| compound | method | volume [Å³ per atom] | measured |
|---|---|---|---|
| NiAs-type chromium monotelluride | DFT-PBEsol | 20.9 | volume = 21.31 Å³/atom (diffraction) |